With LDA, we obtain for ScAl₅N₆ (R3, #146) (+1% biaxial strain in the (11-20) plane) a theoretical E_g (direct) of 4.085 eV.
With HSE06@PBE, we obtain for CdAg₆Cl₈ (I4/mmm, #139) (on the lattice of MgAg6Cl8) a theoretical E_g (direct) of 2.530 eV.
Calculations on Al2GaP2As (P3m1) with TASK yield a theoretical E_g (direct) of 2.649 eV.
With vdW-DF2, we obtain for a two-dimensional crystal of GeSb₂Te₄ (GST-124) a theoretical E_g (direct) of 0.434 eV.
With PBE0, we obtain for Ge₂SbScTe₅ (P3m1, #156) (+1.2% biaxial strain in the (0001) plane) a theoretical E_g (direct) of 1.279 eV.
With r²SCAN, we obtain for cubic lead hafnium oxide (started as Pm-3m) a theoretical E_g (direct) of 2.915 eV. As measured, PbHfO3 (perovskite, Pbam) has a band gap of 3.4 eV (optical measurement).
With PBE0@PBE, we obtain for a two-dimensional crystal of InGaSe₂ a theoretical E_g (direct) of 3.011 eV.
Calculations on anatase titanium(IV) oxide with SCAN yield a theoretical E_g (direct) of 2.811 eV. In the lab, TiO2 (I41/amd) shows a smallest direct gap of 3.5 eV (anatase).
Calculations on γ-InSe (R3m) (at 1.5 GPa) with HSE06@PBE yield a theoretical E_g (direct) of 0.930 eV. Experimentally, InSe (rhombohedral, R3m) at ambient pressure has a smallest direct gap of 1.35 eV.
Calculations on MgZnSe₂ (Cm, #8) with HSE06@PBE yield a theoretical E_g (direct) of 2.833 eV.
With LDA, we obtain for ZnGeN₂ (zinc germanium dinitride) (P2₁/c, #14) (+2% uniaxial strain along [100], other dimensions held) a theoretical E_g (direct) of 1.921 eV. Experiment gives unstrained ZnGeN2 (Pna21) a band gap of 3.2 eV (powder, diffuse reflectance at room temperature).
With PBE, we obtain for Sr₂CaTi₃O₉ (Cmmm, #65) a theoretical E_g (direct) of 2.299 eV.
With PBE, we obtain for GaBAs₂ (P4̄m2, #115) a theoretical E_g (direct) of 0.627 eV.
With GW (G₀W₀@PBE), we obtain for TaVO5 (Pm) a theoretical E_g (direct) of 2.630 eV.
Calculations on AlF3 (Pm-3m) (+1% biaxial strain in the (001) plane) with GW (G₀W₀@PBE) yield a theoretical E_g (direct) of 13.19 eV. In the lab, unstrained AlF3 (R-3c) shows a band gap of 11.0 eV (approximate value).
With PBE, we obtain for Hf₂Sn₃O₁₀ (Cmmm, #65) (on the lattice of Ti2Sn3O10) a theoretical E_g (direct) of 2.913 eV.
Calculations on MgHgS₂ (R3m, #160) (-1.5% biaxial strain in the (0001) plane) with HSE06@PBE yield a theoretical E_g (direct) of 1.715 eV.
Calculations on Al₃GaB₂N₆ (P1, #1) (on the lattice of Al3InB2N6) with HSE06 yield a theoretical E_g (direct) of 5.393 eV.
Calculations on 14H-carborundum (+1.5% biaxial strain in the (10-10) plane, other dimensions held) with PBE+D3 yield a theoretical E_g (direct) of 2.889 eV. Experimentally, unstrained SiC (3C, F-43m) has a smallest direct gap of 6.0 eV (298 K).
With GW (G₀W₀@PBE), we obtain for rock-salt thallium monoiodide a theoretical E_g (direct) of 3.322 eV. Experimentally, TlI (Cmcm) has a band gap of 2.79 eV.
Calculations on Zn₃O₂S (Imm2, #44) (at 3 GPa) with PBE yield a theoretical E_g (direct) of 0.541 eV.
With PBE0, we obtain for Cd₂TeS (P4̄m2, #115) a theoretical E_g (direct) of 1.937 eV.
With PBE, we obtain for h-ScN (P63/mmc) a theoretical E_g (direct) of 1.162 eV. In experiments on ScN (rock-salt, Fm-3m), the smallest direct gap is 2.1 eV.
With LDA (VWN), we obtain for wurtzite zinc monoxide (P6₃mc, #186) a theoretical E_g (direct) of 0.742 eV. Measurements on it find a band gap of 3.37 eV (wurtzite, bulk).